C₂₂H₁₄ (P-1, triclinic), at 1 GPa | vdW-DF-C09 (remark: doubtful: it relaxed to a cell whose proportions differ from the given one's by over 8%) | computed band gap 0.00 eV; vs measured: C22H14 (P-1) at ambient pressure: optical gap 1.84 eV (single crystal, 20 K, transmission EELS)